{"compound": "AsS4Sc4", "space_group": "I4/m", "system": "Ga at the As position, 1 in every 4 substituted", "method": "v2-sregTM", "density of states within about 0.4 eV of the Fermi energy [states/eV per atom]": 0.354}
{"compound": "TaMn2Ga", "space_group": "P4/mmm", "system": "Zn substituting for Ga, 1 in 8", "method": "PBEsol+DMFT", "highest long-lived on-site d-electron moment in the paramagnetic (PM) phase [μ_B]": 1.274, "maximum instantaneous local moment of a d shell [μ_B]": 2.276}
{"compound": "AlCa2Cu3Ge4", "space_group": "P-4m2", "method": "DFT-r2SCAN", "a-axis length [Å]": 4.051, "length of lattice vector c [Å]": 10.77}
{"compound": "TiCoPtGa", "system": "(100) film, about 10 Å thick, with Pb for the outermost Ga", "method": "HISS", "density of states within about 0.2 eV of the Fermi energy [states/eV per atom]": 0.448}
{"compound": "CaO3Si-walstromite", "system": "Bi at the Ca position (site 1 of 3), 1 in every 6 substituted", "method": "DFT-r2SCAN", "substitution energy [eV]": 6.92}
{"compound": "GaGeSnY2", "space_group": "Cm", "method": "HSEsol", "cell volume per atom [Å^3/atom]": 22.8}
{"compound": "CdCu2GeSeTe3", "space_group": "Cm", "method": "PET-OMat-S (machine-learned potential)", "cell volume per atom [Å^3/atom]": 28.0}
{"compound": "Cu4MnSn", "space_group": "Cm", "method": "DFT-HSE06", "maximum spin magnetic moment on a single atom [μ_B]": 4.486, "expt.": "Cu4MnSn (F-43m): ordered moment = 4.7 μB (for Mn, at 22 K, by neutron diffraction)"}
{"compound": "SrTiO3", "space_group": "P21/m", "system": "(100) surface, 21.5 Å film", "method": "DFT-r2SCAN", "mean nearest-neighbour distance [Å]": 1.957, "height difference between the highest and lowest nuclei in the film [Å]": 20.06, "minimum distance between any two atoms [Å]": 1.723}
{"compound": "GaMgNiRu", "space_group": "F-43m", "system": "neutral Ni-site vacancy, supercell size: 32 atoms, reference: pure elements", "method": "DFT-PBEsol", "remark": "doubtful", "formation enthalpy [eV]": 1.21}
{"compound": "D023 Ag3Mg(100) surface", "space_group": "I4/mmm", "system": "6.1 Å slab", "method": "r2SCAN+rVV10", "remark": "doubtful: it includes the strain energy of another functional's geometry", "surface energy γ [J/m²]": 1.23}
{"compound": "FeO12Sc4V3", "space_group": "P-1", "method": "DFT-r2SCAN", "density ρ [g/cc]": 4.714, "mean nearest-neighbour distance [Å]": 1.984, "a-axis length [Å]": 5.040, "lattice parameter b [Å]": 5.405, "length of lattice vector c [Å]": 7.506, "average distance between V and its 6 nearest neighbours [Å]": 1.993}